Volume, by material and method

### Cs3NbSe4 (Pnma)
| source | value | notes |
|---|---|---|
| expt. | 39.27 Å³/atom | 293 K, diffraction |
| HSE06 | 41.16 Å³/atom | calculated |
| r2SCAN+rVV10 | 38.78 Å³/atom | calculated |

### M'-YTaO4
| source | value | notes |
|---|---|---|
| expt. | 12.21 Å³/atom | diffraction |
| r2SCAN | 12.29 Å³/atom | calculated |
| PBE0 | 12.26 Å³/atom | calculated |
| PBE | 12.58 Å³/atom | calculated |
| LDA | 11.75 Å³/atom | calculated |
| PBEsol | 12.11 Å³/atom | calculated |

### C4H2F2N2O3 (P212121)
| source | value | notes |
|---|---|---|
| expt. | 11.04 Å³/atom | 294 K, diffraction |
| r2SCAN+rVV10 | 10.25 Å³/atom | calculated |

### CeCuOS (P4/nmm)
| source | value | notes |
|---|---|---|
| expt. | 16.06 Å³/atom | diffraction |
| PBEsol | 15.33 Å³/atom | calculated |
| r2SCAN | 16.34 Å³/atom | calculated |
| HSE06 | 16.62 Å³/atom | calculated |
| BEEF-vdW | 16.69 Å³/atom | calculated |
| SevenNet-0 (machine-learned potential) | 15.99 Å³/atom | calculated |

### Bi8Te9 (R-3m)
| source | value | notes |
|---|---|---|
| expt. | 34.02 Å³/atom | diffraction |
| rev-vdW-DF2 | 36.19 Å³/atom | calculated |
| PBE | 36.42 Å³/atom | calculated |
| rVV10 | 36.23 Å³/atom | calculated |
| LDA | 33.22 Å³/atom | calculated |
| PET-MAD-S 1.6+D3(BJ) (machine-learned potential) | 34.87 Å³/atom | calculated |

### TbFe6Sn6 (Cmcm)
| source | value | notes |
|---|---|---|
| expt. | 17.22 Å³/atom | diffraction |
| r2SCAN | 17.51 Å³/atom | calculated |
| PBE | 17.55 Å³/atom | calculated |

### parakeldyshite (Na2ZrSi2O7) (P-1)
| source | value | notes |
|---|---|---|
| expt. | 12.61 Å³/atom | diffraction |
| the RPA on the volume (on PBEsol's orbitals) | 12.5 Å³/atom | calculated |
| r2SCAN | 12.43 Å³/atom | calculated |

### α-MnTe2O5
| source | value | notes |
|---|---|---|
| expt. | 15.85 Å³/atom | diffraction |
| expt. | 15.58 Å³/atom | diffraction |
| r2SCAN+U | 15.74 Å³/atom | calculated |

### Sm2Ru3Si5 (P4/mnc)
| source | value | notes |
|---|---|---|
| expt. | 16.44 Å³/atom | diffraction |
| r2SCAN | 16.47 Å³/atom | calculated |

### TaSiAs (P4/nmm)
| source | value | notes |
|---|---|---|
| expt. | 16.03 Å³/atom | diffraction |
| BLYP | 17.26 Å³/atom | calculated |
| PBEsol | 15.85 Å³/atom | calculated |
| PBE | 16.33 Å³/atom | calculated |
| r2SCAN | 16.08 Å³/atom | calculated |
| r2SCAN+SOC | 16.08 Å³/atom | calculated |

### ZrGa3 (I4/mmm)
| source | value | notes |
|---|---|---|
| expt. | 17.21 Å³/atom | diffraction |
| HSE06 | 17.28 Å³/atom | calculated |
| PBE | 17.61 Å³/atom | calculated |
| r2SCAN | 17.19 Å³/atom | calculated |
| SevenNet-0 (machine-learned potential) | 17.62 Å³/atom | calculated |
| PBEsol | 16.86 Å³/atom | calculated |

### MnSb2O6 (P-31m)
| source | value | notes |
|---|---|---|
| expt. | 12.16 Å³/atom | 298 K, diffraction |
| PBE | 12.59 Å³/atom | calculated |
| PBEsol | 12.08 Å³/atom | calculated |
| LDA | 11.67 Å³/atom | calculated |
| HSE06 | 12.21 Å³/atom | calculated |
| r2SCAN | 12.15 Å³/atom | calculated |

### Lu3Ir2Ge3 (Cmcm)
| source | value | notes |
|---|---|---|
| expt. | 19.00 Å³/atom | diffraction |
| r2SCAN | 19.03 Å³/atom | calculated |
| PBE | 19.41 Å³/atom | calculated |

### Ag3BO3 (R32)
| source | value | notes |
|---|---|---|
| expt. | 13.59 Å³/atom | diffraction |
| PBEsol | 12.83 Å³/atom | calculated |
| LDA | 12.43 Å³/atom | calculated |
| PET-OMat-S (machine-learned potential) | 13.95 Å³/atom | calculated |
| r2SCAN | 13.36 Å³/atom | calculated |
| r2SCAN+rVV10 | 13.02 Å³/atom | calculated |

### C4H7N3O2 (P21/c)
| source | value | notes |
|---|---|---|
| expt. | 8.87 Å³/atom | 293 K, diffraction |
| expt. | 8.75 Å³/atom | 100 K, diffraction |
| r2SCAN+rVV10 | 8.3 Å³/atom | calculated |

### orthorhombic CaMoO3
| source | value | notes |
|---|---|---|
| expt. | 11.84 Å³/atom | diffraction |
| PBE | 12.02 Å³/atom | calculated |
| r2SCAN | 11.84 Å³/atom | calculated |
| r2SCAN+rVV10 | 11.74 Å³/atom | calculated |
| PBEsol | 11.58 Å³/atom | calculated |
| HSE06 | 11.82 Å³/atom | calculated |